DFT results

- Ta5Pt3 [Cmmm]: LDA (remark: doubtful: it includes the strain energy of another functional's geometry) formation enthalpy -0.5 eV per atom
- trigonal IrNaS2 [P-3m1]: PBEsol K0 78 GPa
- L12 Fe3Pt, (110)-plane biaxial strain: +1.2%: LDA (VWN) density of states N(E) averaged over approximately EF ± 0.2 eV 1.234 states/eV per atom, ⟨vF⟩ 2.891 10⁵ m/s, spin polarisation near the Fermi level -46.56 %, largest atomic spin magnetic moment 2.652 Bohr magnetons [experiment: unstrained Fe3Pt (Pm-3m): ordered moment = 2.7 μB (for Fe)]
- tetragonal AuGe2Zr [P4/mmm]: optB88-vdW V/N 19 Å³ per atom
- Ta2PtAg3 [R-3m]: PET-MAD-S 1.6 (machine-learned potential) lowest zone-center optical phonon frequency (negative if imaginary) -56.14 1/cm
- trigonal BeCdS4Zn2 [P3m1], applied [1-100]–[0001] shear of +4.5%: HISS+SOC theoretical bandgap energy 3.4 eV
- tetragonal ClLuO4P2 [P4/mmm]: PBEsol (remark: without LO-TO splitting) highest phonon wavenumber at q = 0 (without LO–TO splitting) 597 1/cm
- rhombohedral InN2Sc [R-3m]: r²SCAN theoretical bandgap energy 1.4 eV
- K6Au2Se3S [R3]: r²SCAN+D3(BJ)-ATM (remark: doubtful: it includes the strain energy of another functional's geometry) formation enthalpy -1.1 eV per atom
- hexagonal cobalt carbodiimide (CoCN2) [P63/mmc]: vdW-DF2 lowest zone-center optical phonon frequency (negative if imaginary) 74.86 1/cm
- tetragonal CaCsFH2 [P4/mmm]: SOGGA lowest zone-center optical phonon frequency (negative if imaginary) 92.50 1/cm, average ε∞ 3.246, zero-frequency electronic refractive index (directional average) 1.802, birefringence Δn (ne − no) -0.006
- Zr2TiPt3GeSi2 [Imm2]: SevenNet-l3i5 (machine-learned potential) V/N 19 Å³ per atom
- zincblende zinc telluride: WC V/N 28 Å³ per atom [experiment: volume = 28.22 Å³/atom (diffraction)]
- orthorhombic Al4GaN5 [Imm2]: PET-OMat-S+D3(BJ) (machine-learned potential) ΘD (elastic) 843.1 K
- Al5P2AsSb2 [R3m], -1% biaxial strain in the (0001) plane: HSE06 theoretical direct band gap 1.205 eV, E_strained − E_unstrained 2.421 meV atom⁻¹, direction-averaged in-plane stress σip (positive for tension) -1.581 GPa
- orthorhombic Al3AsBP3 [Pmm2], (001)-plane biaxial strain: -0.75%: PBEsol E_strained − E_unstrained 0.994 meV atom⁻¹, direction-averaged in-plane stress σip (positive for tension) -1.162 GPa